First-principles data

SevenNet-l3i5+D3(BJ) (machine-learned potential) run on Al₂GaB₃N₆ in Cm, #8 finished: V/N = 8.8 A^3/atom
DFT (PBEsol) run on α-germanium(II) telluride finished: unit-cell parameter a = 4.156 angstrom, length of lattice vector c = 10.44 angstrom, D_calc = 6.385 g/cm^3, mean nearest-neighbour (NN) spacing = 2.827 angstrom [lab value: a = 4.173, c = 10.691 Å (300 K, diffraction), density 6.2 g/cm³ (rhombohedral, low-temperature, experimental density)]
DFT (PBEsol) run on Ga₂AlN₃ in Imm2, #44 finished: D_calc = 5.215 g/cm^3, mean nearest-neighbour (NN) spacing = 1.909 angstrom
DFT (PBEsol) run on Ga₂CdGeN₄ in I-4, #82, under biaxial strain of -0.75% in the (001) plane finished: conduction-band effective mass = 0.13 mₑ
DFT (r2SCAN) run on CdSnSb2 in I-42d, +1.5% biaxial strain in the (001) plane, other dimensions held finished: total energy per atom referenced to zero strain = 4.143 meV per atom, mean in-plane stress (negative in compression) = 1.322 GPa
DFT (PBE) run on CdZn3O4 in Pm, -3% biaxial strain in the (001) plane (remark: doubtful: the gap is so narrow that the bands may be inverted) finished: mh* (harmonic average over directions) = 0.218 mₑ
DFT (r2SCAN) run on MoWO₆ in P4/mmm, #123 finished: unit-cell parameter a = 3.793 angstrom, length of lattice vector c = 7.587 angstrom, D_calc = 5.717 g/cm^3, mean nearest-neighbour (NN) spacing = 1.896 angstrom, minimum first-shell coordination distance d_min of W = 1.897 angstrom, longest W–neighbour distance in the first coordination sphere = 1.898 angstrom
HSE06@PBE run on tetragonal platinous sulfide, under biaxial strain of -2% in the (001) plane finished: theoretical direct band gap = 1.575 eV [lab value: unstrained PtS (P42/mmc): band gap 0.64 eV (thermal gap)]